LiZrBi (P4/nmm)
functional: HSEsol
volume per atom: 24 Å³ per atom

rhombohedral GaBP$_{2}$ (R3m, #160), +3% (0001) biaxial strain
functional: optPBE-vdW
E$_{strained}$ − E$_{unstrained}$: 19.11 meV atom⁻¹
mean in-plane stress (negative in compression): 5.966 GPa

rhombohedral Ca$_{2}$HgZnS$_{4}$ (R3m, #160)
functional: LDA
calculated band gap: 1.0 eV

orthorhombic SrNiAgZn$_{2}$ (Cmcm, #63)
functional: PBEsol
lowest ω$_{opt}$(Γ) (< 0 if imaginary): 58.52 cm-1

orthorhombic YScN$_{2}$ (Pmmn, #59), +1.5% (001) biaxial strain
functional: HSE06
calculated min. direct gap: 0.987 eV

rhombohedral CaYTeSe (R3m, #160)
functional: rev-vdW-DF2
volume per atom: 27 Å³ per atom

orthorhombic KLiCu$_{2}$Br$_{4}$ (I222, #23)
functional: HSE06
volume per atom: 29 Å³ per atom

triclinic InGaAs$_{2}$O$_{8}$ (P$\bar{1}$, #2)
functional: r²SCAN
lowest ω$_{opt}$(Γ) (< 0 if imaginary): 108.6 cm-1

Mo3Sn (P4/mmm), on the lattice of Ta3Sn
functional: PBEsol
calculated band gap: 0.0 eV

tetragonal TiAuIn$_{2}$ (P4/mmm, #123), ε_[001] = -2.4%, uniaxial
functional: PBEsol
volume per atom: 19 Å³ per atom

trigonal In$_{6}$PSb$_{5}$ (P3m1, #156), in the Ga$_{6}$PSb$_{5}$ lattice
functional: TASK
remark: doubtful: so small a gap may close between the k-points
calculated band gap: 0.0 eV

magnesium metagermanate ilmenite, +1.5% (10$\bar{1}$0) biaxial strain
functional: PBEsol
volume per atom: 10 Å³ per atom
expt.: unstrained MgGeO3 (R-3): volume 9.67 Å³/atom (diffraction)